Computed values

PBEsol+D3(BJ) run on SiSe2 (Pa-3) finished: density of states within about 0.4 eV of the Fermi level = 0.404 states/eV per atom
r²SCAN run on InGaSbAs (Cm) finished: energy of formation = -0.27 eV per atom
GGA-PBE run on Pb8SSe4Te3 (P3m1) finished: energy of formation = -0.40 eV per atom
EAM (force field) run on Fe3Co3Pd2Ni4 (Cm), +1.2% uniaxial strain along [100] finished: energy relative to the unstrained cell = 0.701 meV/atom, uniaxial stress, positive in tension = 1.646 GPa
LDA run on In2S3 (R-3m), -0.75% biaxial strain in the (0001) plane (remark: without LO-TO splitting) finished: top optical phonon = 299 cm⁻¹ [observed: unstrained In2S3 (tetragonal defect spinel, I41/amd): highest zone-centre phonon 367 cm⁻¹ (Raman scattering)]
r²SCAN+SOC run on ZrSeTe, sheet finished: theoretical band gap = 0.61 eV
HSE06@PBE run on La2TaAsO8 (Cm), -3% biaxial strain in the (001) plane finished: theoretical smallest direct gap = 4.774 eV
PBE+U run on Y4Hf3MnO14 (R-3m) finished: net moment = 0.14 μB per atom
GGA-PBE run on AgCrSe2 (R-3m), on the lattice of NaCrSe2 finished: net moment = 0.75 μB per atom [observed: unstrained AgCrSe2 (hexagonal delafossite-type, polar R3m): saturation moment per atom 0.7 μB (single crystal, in a saturating field, pulsed-field magnetization)]
MACE-MPA-0 (machine-learned potential) run on TiMo3N4 (P-6m2), -1.6% uniaxial strain along [11-20] finished: volume = 9.9 Å³ per atom
MACE-MPA-0 (machine-learned potential) run on C (Fd-3m), -2% biaxial strain in the (001) plane finished: volume = 5.6 Å³ per atom [observed: unstrained C (Fd-3m): volume 5.67 Å³/atom (diffraction)]
GGA-PBEsol run on Cd2ZnS2Se (Imm2), -2.4% uniaxial strain along [010] finished: lowest optical phonon at the zone centre (negative if imaginary) = 51.79 cm⁻¹
GGA-PBE run on Sr2CuWO6 (I4/m), +3% uniaxial strain along [100] finished: lattice constant c = 8.387 Å, density = 6.677 g/cm³, mean distance to the nearest neighbour = 2.088 Å, shortest distance from Cu to its first shell of neighbours = 2.034 Å, longest distance from Cu to its first shell of neighbours = 2.061 Å, mean transverse strain = -1.287 % [observed: unstrained Sr2CuWO6 (I4/m): a = 5.429, c = 8.415 Å (diffraction)]
revPBE run on Nb2Mo2S5Se3, two-dimensional crystal finished: work function = 5.67 eV
PET-MAD-S 1.6 (machine-learned potential) run on Hf3ZrN4 (Cmmm) finished: shear modulus (Hill average) = 130.2 GPa, Young's modulus (Hill average) = 327.1 GPa, Poisson's ratio (Hill average) = 0.256, longitudinal speed of sound in a polycrystal = 5.740 km/s, transverse speed of sound in a polycrystal = 3.287 km/s, elastic Debye temperature = 478.1 K
PBE+U run on GdRuCo3B (P6/mmm) finished: volume = 12.9 Å³ per atom